{"compound": "SnGe4Pb7", "space_group": "P3m1", "method": "r²SCAN+SOC", "near-Fermi-level density of states (DOS, window half-width ≈ 0.4 eV) [states/eV per atom]": 0.532}
{"compound": "ZnIn4As4S", "space_group": "R3m", "system": "lattice parameters set to ZnIn4P4S values", "method": "r2SCAN", "mean nearest-neighbour distance [Å]": 2.489, "mean distance d_avg of the 4 nearest atoms from the As site [Å]": 2.538}
{"compound": "BaCoSO", "space_group": "P21/m", "method": "r2SCAN", "V/N [A^3/atom]": 19.2}
{"compound": "cadmium tin phosphide chalcopyrite", "method": "PET-OMAD-S (machine-learned potential)", "bulk modulus B_0 [GPa]": 61}
{"compound": "YSc3C2Te2", "space_group": "P3m1", "method": "LDA", "near-Fermi-level density of states (DOS, window half-width ≈ 0.2 eV) [states/eV per atom]": 0.308}
{"compound": "KNaZnTe2 (potassium sodium zinc telluride)", "space_group": "I-4m2", "method": "vdW-DF3-opt1", "remark": "without LO-TO splitting", "highest-frequency Γ mode without LO–TO splitting [1/cm]": 240}
{"compound": "Nb-Ir-Co compound NbIrCo", "space_group": "P63/mmc", "method": "HSE06", "lowest optical phonon frequency at Γ (imaginary shown as negative) [1/cm]": 123.8}
{"compound": "Ga3In2As4Sb", "space_group": "Imm2", "method": "SOGGA11", "formation energy from the elements [eV atom⁻¹]": -0.14}
{"compound": "AgZn2I5 (silver zinc iodide)", "space_group": "P1", "method": "MACE-MPA-0+D3(BJ) (machine-learned potential)", "Debye temperature from elastic constants [K]": 113.9}
{"compound": "OsO4", "space_group": "I-42m", "system": "at 2 GPa", "method": "LDA", "lowest optical phonon frequency at Γ (imaginary shown as negative) [1/cm]": 151.9}
{"compound": "Fr2Tl2I3Br", "space_group": "Pm", "method": "PBEsol", "computed energy gap [eV]": 2.72}
{"compound": "InAl3P3Sb", "space_group": "R3m", "method": "r²SCAN+D4+SOC", "V/N [A^3/atom]": 23.6}
{"compound": "TiNbSi2 (titanium niobium silicide)", "space_group": "Immm", "method": "PBEsol", "remark": "without LO-TO splitting", "highest-frequency Γ mode without LO–TO splitting [1/cm]": 389}
{"compound": "La-Ni-Ga compound LaNiGa3", "space_group": "I4mm", "method": "mBEEF", "near-Fermi-level density of states (DOS, window half-width ≈ 0.2 eV) [states/eV per atom]": 0.475}
{"compound": "BeO (beryllia)", "space_group": "F-43m", "system": "under biaxial strain of -1.5% in the (001) plane", "method": "r2SCAN", "V/N [A^3/atom]": 6.7, "lab value": "unstrained BeO (P63mc): volume = 6.90 Å³/atom (diffraction)"}
{"compound": "CsGeAs", "space_group": "P3m1", "method": "r2SCAN", "formation energy from the elements [eV atom⁻¹]": -0.34}
{"compound": "SnO2", "space_group": "Pnma", "system": "on the lattice of PbO2", "method": "HSE06", "computed min. direct gap [eV]": 2.293, "lab value": "unstrained SnO2 (P42/mnm): band gap = 3.5 eV (approximate)"}
{"compound": "Y6InGa2P3", "space_group": "C2/m", "method": "r2SCAN", "formation energy from the elements [eV atom⁻¹]": -1.18}
{"compound": "NaGaGeO4", "space_group": "I-4", "method": "PBEsol", "remark": "without LO-TO splitting", "highest-frequency Γ mode without LO–TO splitting [1/cm]": 814}
{"compound": "Ta3S2 (tantalum sulfide)", "space_group": "I4/mmm", "method": "rVV10", "formation energy from the elements [eV atom⁻¹]": -0.66}
{"compound": "Zr4S5Se3", "space_group": "Cm", "method": "HSE06+D3(BJ)", "computed energy gap [eV]": 0.78}
{"compound": "Gd-Pd-Rh-In compound Gd3Pd2Rh4In3", "space_group": "Imm2", "method": "PET-OMat-S (machine-learned potential)", "V/N [A^3/atom]": 19.2}
{"compound": "BaZrTe3 (barium zirconium telluride)", "space_group": "Cmmm", "method": "r²SCAN+D3(BJ)", "formation energy from the elements [eV atom⁻¹]": -1.34}
{"compound": "SrGa2O4", "space_group": "C2", "system": "on the lattice of SrAl2O4", "method": "MS-B86bl", "computed min. direct gap [eV]": 3.482}
{"compound": "Sr2Zn2O2SeTe", "space_group": "P3m1", "method": "PBEsol", "electron band mass [m_0]": 0.19}
{"compound": "Lu2O2Te", "space_group": "P-3m1", "system": "+0.5% biaxial strain in the (10-10) plane", "method": "HSE06", "computed min. direct gap [eV]": 1.065, "E_strain [meV per atom]": 0.599, "average in-plane normal stress (+ tensile, − compressive) [GPa]": 1.060}
{"compound": "Ba-La-Hg compound BaLa2Hg3", "space_group": "P4/mmm", "method": "PBEsol", "near-Fermi-level density of states (DOS, window half-width ≈ 0.2 eV) [states/eV per atom]": 1.053, "isotropic shear modulus μ (Hill approximation) [GPa]": 18.02, "polycrystalline Young's modulus (Hill) [GPa]": 47.69, "elastic constant C11 [GPa]": 58.39, "elastic constant C12 [GPa]": 36.75, "elastic constant C13 [GPa]": 37.65}
{"compound": "KLaO2", "space_group": "P63/mmc", "method": "r²SCAN+D4", "remark": "doubtful", "hole effective mass m_h* harmonically averaged over directions [m_0]": 1.800}
{"compound": "AcGaF6 (actinium gallium fluoride)", "space_group": "R-3m", "system": "pressurized to 8 GPa", "method": "HSE06", "computed min. direct gap [eV]": 9.006}
{"compound": "Rb2SnZn2Te4 (rubidium tin zinc telluride)", "space_group": "C2/m", "method": "HISS", "computed min. direct gap [eV]": 1.555, "hole effective mass m_h* harmonically averaged over directions [m_0]": 0.654}
{"compound": "Ba2LaRuO6 (barium lanthanum ruthenium oxide)", "space_group": "R-3", "system": "under uniaxial strain of -1% in the [0001] direction", "method": "B1WC", "remark": "not the ground state", "net magnetization [μB/atom]": 0.30}
{"compound": "Cu3As (tricopper arsenide)", "space_group": "Pm-3m", "method": "HSE06", "computed min. direct gap [eV]": 1.717}